{"formula": "B7N5P2", "sg": "I-4m2", "case": "at 20 GPa", "xc": "PET-OMat-S+D3(BJ) (machine-learned potential)", "V/N [Å3/atom]": 6.8}
{"formula": "InGa6P5As2", "sg": "R3m", "case": "uniaxially strained by -0.75% along [11-20]", "xc": "PBEsol", "V/N [Å3/atom]": 21.4}
{"formula": "TaP2", "sg": "P6/mmm", "xc": "PBEsol", "V/N [Å3/atom]": 14.3}
{"formula": "RbLi2InBr6", "sg": "R-3", "xc": "r2SCAN+D3(BJ)-ATM", "V/N [Å3/atom]": 32.3}
{"formula": "Sr3CaN4H2", "sg": "P1", "xc": "BEEF-vdW", "V/N [Å3/atom]": 17.8}
{"formula": "ordered Hf0.5Zr0.5Zn", "sg": "P4/mmm", "xc": "r2SCAN", "V/N [Å3/atom]": 18.0}
{"formula": "Mg2CdSnTe4", "sg": "P2/m", "xc": "r2SCAN", "V/N [Å3/atom]": 28.4}
{"formula": "CaAl2Si2O8", "sg": "P-3", "xc": "MS0", "V/N [Å3/atom]": 12.9, "experiment": "CaAl2Si2O8 (P-1): volume = 12.85 Å³/atom (diffraction)"}